Computed values

## In2Se2S (space group No. 8)
GW (G0W0 from r2SCAN) results
calculated E_gap: 1.74 eV

## BaSrNCl (space group No. 160)
DFT (PBEsol) results
remark: without LO-TO splitting
highest-frequency Γ mode without LO–TO splitting: 380 1/cm

## lithium sodium indium chloride (Li2NaInCl6) (space group No. 146), same cell size and shape as Li2AgInCl6
DFT (r2SCAN) results
lowest ω_opt(Γ) (< 0 if imaginary): 91.33 1/cm
average electronic part of the relative permittivity: 2.907
mean long-wavelength refractive index: 1.705
birefringence n_∥ − n_⊥ relative to the optic axis: -0.007

## wurtzite MgSe (space group P63mc)
hybrid DFT (HSE06) results
calculated lowest direct band-gap energy E_dir: 3.663 eV
expt.: MgSe (zinc blende, F-43m): band gap = 4.05 eV (300 K)

## magnesium cobalt antimonide (MgCoSb) (space group No. 216)
mBEEF results
cell volume per atom: 17.6 Å³ per atom

## cesium rubidium thallium bromide (Cs2Rb2TlBr5) (space group No. 5)
HSE12s results
calculated E_gap: 4.71 eV

## N2S3O2 (space group No. 15), external pressure of 6 GPa
HSE06+D3(BJ) results
lowest ω_opt(Γ) (< 0 if imaginary): 58.40 1/cm

## MgSO4 (space group Cmcm)
DFT (PBEsol) results
remark: doubtful: two programs disagree under PBEsol
isotropic average of the lattice thermal conductivity tensor at 300 K: 4.365 W/m·K
lattice thermal conductivity (κ_xx + κ_yy + κ_zz)/3 at 300 K with one isotope per element: 4.390 W/m·K

## cadmium manganese selenide (CdMnSe2) (space group No. 25)
DFT (r2SCAN) results
remark: not the ground state; without LO-TO splitting
highest-frequency Γ mode without LO–TO splitting: 231 1/cm

## D022 VNi3 (space group No. 139)
rev-vdW-DF2 results
cell volume per atom: 11.0 Å³ per atom
expt.: volume = 11.14 Å³/atom (diffraction)

## magnesium hafnium oxide (Mg2HfO4) (space group No. 12), (100) plane strained biaxially by -2.25%
r2SCAN50 results
calculated lowest direct band-gap energy E_dir: 8.904 eV

## CuAl intermetallic (space group No. 191)
DFT (PBEsol) results
DOS within ~0.2 eV of E_F: 0.286 states/eV per atom

## anti-NiAs-type niobium(III) nitride, (11-20) plane strained biaxially by +0.5%
DFT (r2SCAN) results
cell volume per atom: 10.7 Å³ per atom
expt.: unstrained NbN (P63/mmc): volume = 10.55 Å³/atom (diffraction)

## NiCu2Al intermetallic (space group No. 139)
DFT (r2SCAN) results
DOS within ~0.2 eV of E_F: 0.402 states/eV per atom
avg. Fermi velocity v_F: 7.388 10⁵ m/s
intraband plasma frequency ω_p (isotropic average): 7.330 eV
in-plane Drude plasma frequency: 7.332 eV
unscreened plasma frequency along c: 7.326 eV
direction-averaged ρλ: 7.123 10⁻¹⁶ Ω m²

## TiPt4 (space group I4/m)
DFT (r2SCAN) results
E_f: -0.65 eV atom⁻¹

## Si2CGe (space group No. 122), (001) plane strained biaxially by -0.75%
DFT (PBEsol) results
E_strain: 1.278 meV atom⁻¹
direction-averaged in-plane stress σ_ip (positive for tension): -1.797 GPa